Simulation summary

Calculations on K_Zr in reidite (ZrSiO₄) (substituted fraction x = 1/4) with DSH yield a calculated maximum bandgap in the neighbourhood of the Fermi energy of 3.132 eV, a calculated highest occupied to lowest unoccupied eigenvalue gap of 1.630 eV, a net spin magnetisation per cell of 3 μ_B and a maximum spin magnetic moment on a single atom of 0.495 μ_B. In experiments on undoped ZrSiO4 (phase not stated), the band gap is 6.5 eV.
With OFR2, we obtain for Cl_S (site 5 of 8) in TaNb₂WS₈ (space group R3m) (substituted fraction x = 1/24) a density of states within about 0.4 eV of the Fermi energy of 0.503 states/eV per atom.
With r²SCAN+rVV10, we obtain for Mg_In (site 3 of 3) in ordered In₀.₅Al₀.₅P (space group Pm) (substituted fraction x = 1/6) a calculated maximum bandgap in the neighbourhood of the Fermi energy of 1.726 eV and a calculated highest occupied to lowest unoccupied eigenvalue gap of 0.000 eV. In experiments on In0.5Al0.5P (alloy, F-43m), the smallest direct gap is 2.69 eV (film, 5 K).
With LDA, we obtain for Hf_Ti (next to 6 Al, 2 Cu and 4 Ti) in Ti₆CuAl₅ (space group Cmmm) (substituted fraction x = 1/18) a density of states within about 0.4 eV of the Fermi energy of 0.929 states/eV per atom.